[r2SCAN meta-GGA] ZnF2 (Pbcn): compression modulus = 110 GPa [experiment: ZnF2 (P42/mnm): bulk modulus 105.2 GPa (adiabatic)]
[r2SCAN meta-GGA] cubic Laves phase Co2Nb: ΔHf = -0.07 eV atom⁻¹ [experiment: formation enthalpy -13.7 kcal/mol (298 K)]
[r2SCAN0] KBaP3O9·3H2O (P-1): average volume per atom = 12.2 Å³ per atom
[HSE06 hybrid DFT] SiP (R3m): computed energy band gap = 1.23 eV [experiment: SiP (Cmc21): band gap 1.71 eV]
[r2SCAN meta-GGA] GaPtEu (Pnma): compression modulus = 90 GPa
[r2SCAN meta-GGA] CuRh2Ti (P4/mmm): ΔHf = -0.58 eV atom⁻¹
[r2SCAN meta-GGA] Pt2CsS3 (R-3m): average volume per atom = 26.0 Å³ per atom
[r2SCAN meta-GGA] Co3MnSi4 (R3): average volume per atom = 10.8 Å³ per atom
[r2SCAN meta-GGA] VCrS3 (P-1): largest atom-resolved magnetic moment = 2.81 Bohr magnetons, net magnetization = 0.27 T, unsigned degree of spin polarisation at EF = 100 %, min(E_non-FM) − EFM = -41 meV per magnetic atom
[r2SCAN meta-GGA] Al2NbTi3C2 (P3m1): compression modulus = 158 GPa
[r2SCAN meta-GGA] MgAs2 (I4122): shear modulus of elasticity = 20 GPa, Young's modulus of elasticity = 53 GPa
[AFQMC on the volume (with the RPA's size correction)] AlSiCN (P3m1): B0 (AFQMC) = 212 GPa, AFQMC equilibrium volume = 10.46 Å³ per atom, volume correction ΔV/V from AFQMC = 0.7 %